| crystal | space group | system | theory | remark | result | expt. |
|---|---|---|---|---|---|---|
| gamma-tin difluoride | - | (001) surface plane, film 6.2 angstroms in thickness | HSE06@PBE | - | calculated bandgap 4.00 eV | - |
| LaIn<sub>3</sub> | Pm-3m, cubic | (111) surface plane, film 11.1 angstroms in thickness | GGA-PBE | - | work function Φ 3.52 eV | - |
| ZrTa<sub>3</sub>C<sub>4</sub> | Pm-3m, cubic | - | RPBE | doubtful: it includes the strain energy of another functional's geometry | excess enthalpy over a mechanical mixture of Fm-3m TaC and Fm-3m ZrC -3.681 meV atom⁻¹ | - |
| MnFeNi | P3m1, trigonal | - | vdW-DF-C09 | doubtful: it includes the strain energy of another functional's geometry | ΔE<sub>f</sub> 0.01 eV/atom | - |
| ordered MgSn<sub>0.5</sub>Si<sub>0.5</sub>N<sub>2</sub> | I-4, tetragonal | (100) surface plane, film 7.1 angstroms in thickness | GGA-PBE | - | average nearest-neighbor distance 1.863 Å; separation of the film's two opposite outermost atomic planes 6.427 Å; shortest interatomic distance d<sub>min</sub> 1.716 Å | - |
| MnFe6 | C2/m | - | GGA-PBE | doubtful | density of electronic states g(E) within roughly 0.2 eV on either side of the Fermi level 1.260 states/eV per atom; spin polarisation near the Fermi level 7.41 %; largest local spin magnetic moment μ<sub>spin</sub> 1.794 Bohr magnetons | - |
| Ru3Ga | P63/mmc | (0001) surface, 8.6 Å film | GGA-PBEsol | - | work function Φ 4.80 eV | - |
| ordered Ta<sub>0.5</sub>Nb<sub>0.5</sub>C | P4/mmm, tetragonal | (110) surface plane, film 8.9 angstroms in thickness | r2SCAN+rVV10 | doubtful | density of electronic states g(E) within roughly 0.2 eV on either side of the Fermi level 0.400 states/eV per atom | - |
| ordered W<sub>0.5</sub>Mo<sub>0.5</sub>Se<sub>2</sub> | - | neutral vacancy on the W sublattice (V<sub>W</sub>) in a sheet, 36 atoms per supercell | GGA-PBE | doubtful | work function Φ 4.85 eV | - |
| WO3 | Cmcm | - | GGA-PBEsol | - | calculated widest band gap in the vicinity of the Fermi level 1.053 eV; calculated gap between the highest occupied and lowest unoccupied levels 1.053 eV | WO3 (monoclinic, P21/c): band gap = 2.8 eV |
| BaCo<sub>2</sub>As<sub>2</sub> | I4/mmm, tetragonal | (101) surface plane, film 7.4 angstroms in thickness | r²SCAN | doubtful | magnetic moment 0.14 μB/atom | - |
| copper monoxide | P4<sub>2</sub>/mmc, tetragonal | (101) surface plane, film 5.0 angstroms in thickness | r2SCAN+D3(BJ) | doubtful: it includes the strain energy of another functional's geometry | surface energy 0.91 J m⁻² | - |
| TaSnSe4 | P2/m | - | DFT-LDA | - | density of electronic states g(E) within roughly 0.2 eV on either side of the Fermi level 0.435 states/eV per atom; shear modulus (VRH average) 24.13 GPa; VRH Young's modulus 61.45 GPa; Poisson's ratio (Hill) 0.273 | - |
| bismuth tellurium chloride | P6<sub>3</sub>mc, hexagonal | Sb dopant on a Te site (Sb<sub>Te</sub>), ε<sub>biaxial</sub> = +4.5%, strain plane (0001) in the ordered-cell basis, Sb doping level 25% | HSE | - | calculated widest band gap in the vicinity of the Fermi level 0.571 eV; calculated gap between the highest occupied and lowest unoccupied levels 0.000 eV | undoped BiTeCl (polar hexagonal layered, P63mc): band gap = 0.7 eV (optical spectroscopy) |
| CrTaN2 | Cm | (010) surface, 4.1 Å film | r²SCAN | not the ground state | magnetic moment 0.82 μB/atom | - |
| rutile hafnium(IV) oxide | P4<sub>2</sub>/mnm, tetragonal | - | DFT-LDA | - | ΔE<sub>f</sub> -3.97 eV/atom | HfO2 (monoclinic, P21/c): formation enthalpy = -1113 kJ/mol (298 K) |